Simulation summary

SrNiF₅ (strontium nickel fluoride) (space group P4₂/mmc, No. 131) | r²SCAN+U | average volume per atom 15.7 A^3/atom
KPbSb (potassium lead antimonide) (space group P6₃/mmc, No. 194) | hybrid DFT (HSE06) | calculated Eg 0.34 eV
ZnIn2SnN4 (space group P-42m) | HSE06 with spin-orbit coupling | calculated Eg 0.78 eV
SmN (samarium nitride) (space group Fm-3m, No. 225) | r²SCAN+rVV10 | ΔHf -1.82 eV per atom [experimental value: formation enthalpy -330 kJ/mol (rock salt)]
RbNi2N (space group Fd-3m) | DFT (r2SCAN) | ΔHf 0.05 eV per atom
RhS2 (space group Pa-3) | DFT (PBE) | ΔHf -0.39 eV per atom
LiMnRhO₄ (lithium manganese rhodium oxide) (space group Imma, No. 74) | r²SCAN+U+rVV10 | calculated Eg 0.64 eV
D03 Ni₃Sb(211) surface, spin-unpolarized | r²SCAN+rVV10 | surface energy γ 1.64 J/m²
rock-salt BaO (space group Fm-3m, No. 225) | DFT (PBE) | ΔHf -2.52 eV per atom [experimental value: formation enthalpy -548.1 kJ/mol (cubic, 298 K)]
HgZn₂Cl₆ (mercury zinc chloride) (space group C2/m, No. 12) | hybrid DFT (HSE06) | calculated Eg 3.18 eV
Sb2O3 (space group I213) | DFT (PBE) | average volume per atom 41.4 A^3/atom [experimental value: Sb2O3 (Fd-3m): volume 17.10 Å³/atom (diffraction)]
La₅Pb₃I (lanthanum lead iodide) (space group P6₃/mcm, No. 193) | DFT (r2SCAN) | highest magnetic moment on any atom 0.35 μB | μ_0M_s 0.08 T | magnitude of the spin polarization at the Fermi level 93 % | min(E_non-FM) − EFM 29 meV per magnetic atom
LiO₃ (lithium oxide) (space group P4₂nm, No. 102) | DFT (r2SCAN) | highest magnetic moment on any atom 0.29 μB | μ_0M_s 0.00 T | min(E_non-FM) − EFM -4 meV per magnetic atom
Tl2CuBeCl6 (space group P21/m) | r²SCAN+rVV10 | highest magnetic moment on any atom 0.56 μB | μ_0M_s 0.00 T | min(E_non-FM) − EFM -18 meV per magnetic atom
intermetallic NbNiGa (space group Cmcm, No. 63) | DFT (r2SCAN) | modulus of rigidity (G) 101 GPa | Young's modulus 258 GPa
RbRe₃Br₁₀ (rubidium rhenium bromide) (space group C2/m, No. 12) | r²SCAN+rVV10 | net spin moment 0.00 μ_B/atom
La2BiI (space group P63/mmc) | DFT (PBE) | ΔHf -1.05 eV per atom
EuNi₂As₂ (europium nickel arsenide) (space group I4/mmm, No. 139) | DFT (r2SCAN) | ΔHf -0.79 eV per atom
CrPSe3 (space group R-3) | r²SCAN+rVV10 | average volume per atom 21.8 A^3/atom
Rb₅AgSe₃ (rubidium silver selenide) (space group P6₃/mmc, No. 194) | DFT (r2SCAN) | net spin moment 0.00 μ_B/atom
WOCl2 (space group P42/mcm) | a test of r²SCAN+U+rVV10's magnetic order (no splitting calculated) | mean altermagnetic spin-splitting energy calculated with the HSE06 hybrid functional 0.000 eV
LiTiMnH6 (space group F-43m) | DFT (PBEsol) | ΔHf -0.39 eV per atom
tetragonal KN3 (space group I4/mcm) | DFT (r2SCAN) | D_calc 2.07 g/cm^3 | formation energy with respect to competing phases -41 meV atom⁻¹ | crystal binding energy relative to isolated atoms 4.00 eV per atom [experimental value: density 2.04 g/cm³ (body-centred tetragonal)]
Hg₂GeSe₄ (space group I-42m, No. 121) | DFT (PBE) | calculated monolayer Eg,dir − Eg 0.26 eV | monolayer ionization potential 5.91 eV | vacuum-level shift from one side of a freestanding layer to the other 0.00 eV | calculated band gap shift of the free-standing single layer relative to the bulk 0.48 eV | areal magnetization of an isolated monolayer 0 μB per nm²